{"formula": "WCo4Pt", "sg": "F-43m, cubic", "xc": "DFT-r2SCAN", "atomic volume [Å^3/atom]": 12.2}
{"formula": "SrCaO2", "sg": "R-3m, rhombohedral", "case": "m/n superlattice, m = 1, n = 1", "xc": "DFT-r2SCAN", "enthalpy of formation [eV atom⁻¹]": -3.10}
{"formula": "TaSe2", "case": "two-dimensional structure, bilayer, 0° twist, Se over deeper-lying Se", "xc": "r2SCAN+D3(BJ)", "DOS near E_F (about ±0.2 eV) [states/eV per atom]": 0.548, "binding energy per unit area between the two layers [J/m^2]": 0.458}
{"formula": "Ru2NiPt8Au", "sg": "Pmm2, orthorhombic", "case": "m/n superlattice, m = 2, n = 2", "xc": "DFT-PBEsol", "avg. distance from Au to its 12 NNs [angstrom]": 2.804}
{"formula": "Cu6InSn", "sg": "P-3m1, trigonal", "case": "m/n superlattice, m = 2, n = 2", "xc": "SCAN+rVV10", "remark": "doubtful: it includes the strain energy of another functional's geometry", "enthalpy of formation [eV atom⁻¹]": -0.01}
{"formula": "Sc2AgMg", "sg": "Cmcm, orthorhombic", "xc": "DFT-r2SCAN", "enthalpy of formation [eV atom⁻¹]": -0.17}
{"formula": "TaNbTe4", "sg": "P3m1, trigonal", "case": "m/n superlattice, m = 2, n = 2", "xc": "r2SCAN+D3(BJ)", "enthalpy of formation [eV atom⁻¹]": -0.46}
{"formula": "Sc3Hf", "sg": "P21/m", "xc": "PET-OMAD-S (machine-learned potential)", "G_H [GPa]": 29.29, "modulus of elasticity (Hill average) [GPa]": 74.96, "highest phonon frequency at q = 0 for the cell used in the calculation [1/cm]": 201.9, "ν_H": 0.280, "isotropic aggregate V_P [km s⁻¹]": 4.106, "isotropic aggregate V_S [km s⁻¹]": 2.271}
{"formula": "Ti4GaCuZn6", "sg": "P2/m, monoclinic", "case": "m/n superlattice, m = 1, n = 1", "xc": "DFT-PBEsol", "DOS near E_F (about ±0.4 eV) [states/eV per atom]": 0.758, "spin polarization near the Fermi level [%]": -17.43, "maximum site-projected spin moment [μB]": 0.882}
{"formula": "Ba2SbSnAs", "sg": "P21/m, monoclinic", "xc": "DFT-r2SCAN", "remark": "doubtful", "a-axis length [angstrom]": 7.621, "lattice parameter c [angstrom]": 11.60}
{"formula": "CdHgC2N4", "sg": "R-3m, rhombohedral", "case": "m/n superlattice, m = 1, n = 1", "xc": "DFT-HSE06", "computed band-gap energy [eV]": 2.60}
{"formula": "Nb2SiB", "sg": "P63/mmc", "xc": "SCAN", "enthalpy of formation [eV atom⁻¹]": -0.55}
{"formula": "NaAlTe2", "sg": "P-3m1", "xc": "DFT-PBEsol", "effective mass of electrons [m0]": 0.32}
{"formula": "BiSbTe2Se2", "sg": "C2/m, monoclinic", "case": "m/n superlattice, m = 2, n = 2", "xc": "WC", "remark": "doubtful: the gap is so narrow that the bands may be inverted", "directionally averaged hole effective mass (harmonic mean) [m0]": 0.132}
{"formula": "CsBrCl2", "sg": "R-3m, rhombohedral", "xc": "DFT-PBEsol", "enthalpy of formation [eV atom⁻¹]": -1.22}
{"formula": "YScAu2Cd2", "sg": "P4/mmm, tetragonal", "case": "m/n superlattice, m = 3, n = 3", "xc": "PET-OMat-S (machine-learned potential)", "enthalpy of formation [eV atom⁻¹]": -0.54}
{"formula": "Y2CSe", "sg": "R3m, rhombohedral", "xc": "GW (G₀W₀@PBE)", "computed band-gap energy [eV]": 0.69}
{"formula": "Pt3Rh3Mg4In2", "sg": "P4/mmm, tetragonal", "case": "m/n superlattice, m = 1, n = 1", "xc": "r2SCAN+D3(BJ)-ATM", "enthalpy of formation [eV atom⁻¹]": -0.69}
{"formula": "TaMoRh2", "sg": "P4/mmm, tetragonal", "case": "m/n superlattice, m = 3, n = 3", "xc": "DFT-PBEsol", "DOS near E_F (about ±0.4 eV) [states/eV per atom]": 0.711}
{"formula": "MoWAl10", "sg": "P321, trigonal", "case": "m/n superlattice, m = 2, n = 2", "xc": "BLYP", "DOS near E_F (about ±0.4 eV) [states/eV per atom]": 0.202}
{"formula": "TaTi", "sg": "Pmmm, orthorhombic", "case": "m/n superlattice, m = 1, n = 1", "xc": "r2SCAN-L", "DOS near E_F (about ±0.4 eV) [states/eV per atom]": 1.273}
{"formula": "CuHg2GaSe2S2", "sg": "Fmm2, orthorhombic", "case": "m/n superlattice, m = 1, n = 1", "xc": "SevenNet-0 (machine-learned potential)", "compression modulus [GPa]": 52}
{"formula": "SnGeS4", "sg": "I-4, tetragonal", "case": "m/n superlattice, m = 1, n = 1", "xc": "HLE17", "remark": "doubtful", "directionally averaged hole effective mass (harmonic mean) [m0]": 0.943}
{"formula": "Sr2Pt4SnGeSi2", "sg": "P-4m2", "case": "1 + 1 superlattice", "xc": "DFT-r2SCAN", "calculated density [g/cm3]": 10.11, "⟨d_NN⟩ [angstrom]": 2.652, "a-axis length [angstrom]": 4.387, "lattice parameter c [angstrom]": 10.27, "avg. distance from Ge to its 4 NNs [angstrom]": 2.687, "avg. distance from Sn to its 4 NNs [angstrom]": 2.687}
{"formula": "La2ZrTiSi2", "sg": "P-4m2, tetragonal", "xc": "MACE-MPA-0 (machine-learned potential)", "compression modulus [GPa]": 56}
{"formula": "NbWIr6", "sg": "P-6m2, hexagonal", "case": "m/n superlattice, m = 1, n = 1", "xc": "DFT-HSE06", "DOS near E_F (about ±0.4 eV) [states/eV per atom]": 0.362}
{"formula": "SrCu2O2", "sg": "I41/amd, tetragonal", "xc": "vdW-DF-C09", "remark": "doubtful: the result may owe much to the strain of another method's geometry", "effective mass of electrons [m0]": 1.21}
{"formula": "Hf2Ni8AgHg", "sg": "P-4m2, tetragonal", "case": "m/n superlattice, m = 1, n = 1", "xc": "DFT-r2SCAN", "atomic volume [Å^3/atom]": 13.0}
{"formula": "Mo4C3", "sg": "R-3m, rhombohedral", "xc": "DFT (LDA)", "DOS near E_F (about ±0.4 eV) [states/eV per atom]": 0.562}
{"formula": "zincblende HgSe", "sg": "F-43m, cubic", "xc": "DFT-r2SCAN", "G_H [GPa]": 13.71, "modulus of elasticity (Hill average) [GPa]": 37.68, "elastic constant C11 [GPa]": 59.39, "elastic constant C12 [GPa]": 45.18, "elastic constant C44 [GPa]": 21.24, "ν_H": 0.374, "experiment": "shear modulus 14.8 GPa (isotropic average of measured elastic constants), C11 61 GPa (cubic), C12 43.07 GPa (300 K, 10 MHz ultrasonic pulse-echo), C44 22.7 GPa (ultrasonic wave velocities), Poisson's ratio 0.361 (isotropic average of measured elastic constants)"}
{"formula": "Ca2MoWO8", "sg": "P2/c, monoclinic", "case": "m/n superlattice, m = 2, n = 2", "xc": "PET-OMat-S (machine-learned potential)", "compression modulus [GPa]": 73}
{"formula": "AgIn3As2Se2", "sg": "P-4m2, tetragonal", "xc": "r2SCAN+rVV10", "remark": "doubtful: it includes the strain energy of another functional's geometry", "enthalpy of formation [eV atom⁻¹]": -0.42}